{"formula": "Li2ZrO3", "sg": "Cmmm", "case": "(010) surface, 9.5 Å film", "measured": "bulk Li2ZrO3 (C2/c): smallest direct gap = 5.5 eV (powder, UV-vis diffuse reflectance)", "xc": "hybrid DFT (HSE06)", "calculated band gap Eg [eV]": 5.36}
{"formula": "Ga₄N₂PSb", "sg": "Amm2", "xc": "DFT (r2SCAN)", "DOS near EF (about ±0.4 eV) [states/eV per atom]": 0.138}
{"formula": "CoAlCl6", "case": "neutral Co vacancy in a sheet, 32-atom cell", "xc": "hybrid DFT (HSE06)", "calculated largest energy gap near the Fermi level [eV]": 2.622, "calculated energy separation between the highest filled and lowest empty states [eV]": 0.282, "total spin moment per cell [μ_B]": 3, "largest single-site spin moment (m_max) [μ_B]": 0.335}
{"formula": "Y5Bi4S", "sg": "I4/m", "case": "(001) surface, 6.1 Å film", "xc": "DFT (r2SCAN)", "electron work function [eV]": 3.58}
{"formula": "La₂YNi(110) slab", "sg": "P4mm", "case": "9.8 Å film", "xc": "DFT-PBEsol", "surface energy σ [J/m²]": 0.85}
{"formula": "Nb₂Mo₂S₇Se", "sg": "P3m1", "case": "As-for-S substitution (site 1 of 7), 1 in 21", "xc": "rev-vdW-DF2", "energy of substitution [eV]": 2.31}
{"formula": "Sc₄C₂Bi", "sg": "R3̄m", "case": "Cd-for-Bi substitution, 1 in 4", "xc": "HISS", "DOS near EF (about ±0.4 eV) [states/eV per atom]": 0.376}
{"formula": "AgBO₂", "sg": "C2/c", "xc": "DFT-PBEsol", "heat of formation [eV per atom]": -1.54}
{"formula": "RbLi₂AcBi₂(112̄0) slab", "sg": "P3̄m1", "case": "9.8 Å film", "xc": "DFT (r2SCAN)", "surface energy σ [J/m²]": 0.54}
{"formula": "Co₄PdPt₂Mn₂", "sg": "C2/m", "xc": "DFT-PBEsol", "DOS near EF (about ±0.4 eV) [states/eV per atom]": 1.308, "spin polarisation near the Fermi level [%]": -18.09, "highest phonon frequency at q = 0 for the cell used in the calculation [cm-1]": 266.9, "largest single-site spin moment (m_max) [μ_B]": 3.135, "mixing enthalpy with respect to C2/m Co₄Pd₃Mn₂ and C2/m Co₄Pt₃Mn₂ [meV per atom]": -4.466}
{"formula": "NiAgCu₄", "sg": "P3̄m1", "xc": "DFT-PBEsol", "K0 [GPa]": 164}
{"formula": "Ca2AgZn3Sn4", "sg": "C222", "case": "Ge substituting for Sn (site 3 of 3), 1 in 12", "xc": "PET-MAD-S 1.6 (machine-learned potential)", "energy of substitution [eV]": -0.05}